First-principles data

Within r2SCAN, monoclinic Na4Bi2HgO8 (space group P2, no. 3) is found to have a density of 6.54 g cm⁻³, an energy relative to competing phases of 25 meV atom⁻¹ and a cohesive energy (E_coh) of 3.41 eV atom⁻¹. Within r2SCAN+rVV10, BaNiSb (space group P63/mmc) (remark: the magnetic order is undecided) is found to have a net magnetization of 0.08 μ_B/atom. orthorhombic PdCuPb (space group Cmcm, no. 63) was studied in r2SCAN, where its average volume per atom equals 17.9 A^3/atom. Within r2SCAN+rVV10, hexagonal LiMnScSe3 (space group P6322, no. 182) is found to have a density of 4.75 g cm⁻³, an energy relative to competing phases of 42 meV atom⁻¹ and a cohesive energy (E_coh) of 4.39 eV atom⁻¹. Within r2SCAN, orthorhombic UCoNi (space group Imma, no. 74) is found to have an average volume per atom of 13.9 A^3/atom. Within r2SCAN, Cs3AlF6 (space group R-3) is found to have an electronic dielectric permittivity ε_el (r2SCAN meta-GGA) of 2.21. tetragonal Sc2FeZn (space group P4/mmm, no. 123) was studied in r2SCAN, where its largest local moment equals 2.50 μ_B, its J_s equals 0.20 T, its abs(P(E_F)) equals 25 % and its lowest energy among non-FM spin configurations, referenced to FM equals 15 meV per magnetic atom. orthorhombic VNiB (space group Cmcm, no. 63) was studied in a learned potential, on a structure that the potential relaxed and DFT didn't, where its MLIP-relaxed volume (no DFT relaxation) equals 9.57 A^3/atom, its E_f (MLIP energy and geometry, not DFT-relaxed) equals -0.524 eV atom⁻¹ and its machine-learned force field energy above the hull of competing phases (MLFF-optimised geometry, not optimised by DFT) equals 46 meV atom⁻¹. matlockite (PbClF) (space group P4/nmm, no. 129) was studied in PBE0, where its net magnetization equals 0.00 μ_B/atom. monoclinic Zr6As2O (space group C2/m, no. 12) was studied in r2SCAN, where its average volume per atom equals 18.5 A^3/atom. Within r2SCAN, cubic NiBe4Al (space group F-43m, no. 216) is found to have an average volume per atom of 9.0 A^3/atom. Within r2SCAN+U+rVV10, NaMnF4 (space group C2/c) is found to have a largest local moment of 3.24 μ_B, a J_s of 0.00 T and a lowest energy among non-FM spin configurations, referenced to FM of -1 meV per magnetic atom. In experiments on NaMnF4 (P21/c), the ordered moment is 3.52 μB (for Mn, neutron diffraction). tetragonal Ti2Ru2Rh4B (space group I4/mmm, no. 139) was studied in the learned potential PET-MAD, at its own relaxed structure and not DFT's, where its volume from machine-learning force field relaxation without DFT refinement equals 13.42 A^3/atom, its E_form (relaxed and evaluated with an ML potential) equals -0.589 eV atom⁻¹ and its E_hull (ML potential only, no DFT relaxation) equals 62 meV atom⁻¹. Within r2SCAN+rVV10, FeCrO2(OH)2 (space group P21/c) is found to have a net magnetization of 0.00 μ_B/atom. Within r2SCAN+rVV10, tetragonal Th(SO4)2 (space group I4/m, no. 87) is found to have a net magnetization of 0.00 μ_B/atom. Within r2SCAN, ScMg3Cu4 (space group Im-3m) is found to have an incompressibility of 80 GPa. hexagonal Ba2FeMoO6 (space group P63mc, no. 186) was studied in r2SCAN, where its net magnetization equals 0.40 μ_B/atom. Experiment gives Ba2FeMoO6 (Fm-3m) a saturation moment per atom of 0.39 μB (powder, 5 K, SQUID magnetometry at 5 T). Within r2SCAN, hexagonal Pd6In2B (space group P-62m, no. 189) is found to have a net magnetization of 0.00 μ_B/atom. hexagonal FeWN2 (space group P63/mmc, no. 194) was studied in r2SCAN+rVV10, where its net magnetization equals 1.00 μ_B/atom. Within r2SCAN+U, orthorhombic LiMn3O2(BO3) (space group Ama2, no. 40) is found to have a largest local moment of 3.98 μ_B, a J_s of 0.00 T and a lowest energy among non-FM spin configurations, referenced to FM of -107 meV per magnetic atom. Within r2SCAN+U+rVV10, hexagonal K3CoO3I (space group P63/m, no. 176) (remark: the magnetic order is undecided) is found to have a net magnetization of 0.12 μ_B/atom. hexagonal ZnIn2S4 (space group P-3m1) was studied in r2SCAN+rVV10, where its average volume per atom equals 23.1 A^3/atom. When ZnIn2S4 (P-3m1) is measured, the volume is 22.63 Å³/atom (diffraction). La2GeCl2 (space group P-3m1) was studied in r2SCAN+rVV10, where its ΔE_f equals -2.02 eV atom⁻¹. Within r2SCAN, cubic Gd3HgN (space group Pm-3m, no. 221) is found to have a net magnetization of 0.00 μ_B/atom.